Calculated properties

With WC, we obtain for MgHg2MnTe4 [P-4m2] (remark: not the ground state) a volume of 33.0 Å³ per atom.

Calculations on the La-Au-Cu compound LaAu3Cu2 [No. 191] with r2SCAN+rVV10 yield an energy of formation of -0.38 eV per atom.

With PBEsol, we obtain for the cesium platinum selenide Cs2Pt3Se4 [No. 69] a calculated band gap of 1.20 eV.

With r2SCAN, we obtain for In5P2As2Sb [No. 119] a lowest optical phonon at the zone centre (negative if imaginary) of 38.82 cm⁻¹, a mean lattice thermal conductivity at 300 K of 15.15 W/(m K), a lattice thermal conductivity across the c axis at 300 K of 17.46 W/(m K) and a mean lattice thermal conductivity at 300 K with a single isotope of each element of 15.20 W/(m K).

Calculations on SrAg2Zn [R3m] with r2SCAN yield a resistivity times mean free path, ρλ (in the basal plane) of 10.86 10⁻¹⁶ Ω m² and a resistivity times mean free path, ρλ (along c) of 27.56 10⁻¹⁶ Ω m².

With OFR2, we obtain for the Ni-Au-In compound NiAuIn4 [No. 123] an energy of formation of -0.25 eV per atom.

With LDA, we obtain for the zinc scandium selenide ZnScSe2 [No. 123] an energy of formation of -1.07 eV per atom.

Calculations on the cesium zinc thallium chloride CsZnTlCl4 [No. 107] with r2SCAN yield a calculated smallest direct gap of 4.261 eV.

Experiment gives unstrained Cu2ZnGeS4 (I-4) a band gap of 2.25 eV (single crystal, spectroscopic ellipsometry at room temperature). Calculations on kesterite-type copper zinc germanium sulfide ((110) in-plane biaxial strain of -3%) with PBE0-1/3 yield a calculated smallest direct gap of 3.457 eV.

Calculations on NbRu2 [Fd-3m] with HSE06 yield a density of states within about 0.2 eV of the Fermi level of 1.000 states/eV per atom, a shear modulus (Hill average) of 105.4 GPa, a Young's modulus (Hill average) of 282.3 GPa, an elastic constant C11 of 401.7 GPa, an elastic constant C12 of 236.2 GPa and an elastic constant C44 of 124.0 GPa.

With r2SCAN, we obtain for CaF2-type platinum dialuminide (-3.6% [001] uniaxial strain, lateral dimensions fixed) a lowest optical phonon at the zone centre (negative if imaginary) of 255.3 cm⁻¹.

With mBEEF, we obtain for the molybdenum ruthenium iridium oxide MoRuIrO6 [No. 156] ((0001) in-plane biaxial strain of +1%) a calculated band gap of 0.00 eV.

Calculations on the magnesium lead tin sulfide Mg2Pb2SnS5 [No. 160] with MACE-MPA-0 (machine-learned potential) yield an elastic constant C44 of 38.08 GPa, a Poisson's ratio (Hill average) of 0.292, a longitudinal speed of sound in a polycrystal of 4.167 km/s, a transverse speed of sound in a polycrystal of 2.258 km/s and an elastic Debye temperature of 264.1 K.

Calculations on the indium gallium phosphide In2Ga5P7 [No. 160] with PET-OMAD-S (machine-learned potential) yield an energy of formation of -0.32 eV per atom.

Calculations on Be2Si2P3Sb [No. 5] with HSE06 yield a calculated band gap of 1.37 eV.

With r2SCAN, we obtain for Zn4STe3 [Pmm2] a lowest optical phonon at the zone centre (negative if imaginary) of 51.82 cm⁻¹, a mean lattice thermal conductivity at 300 K of 9.208 W/(m K) and a mean lattice thermal conductivity at 300 K with a single isotope of each element of 9.519 W/(m K).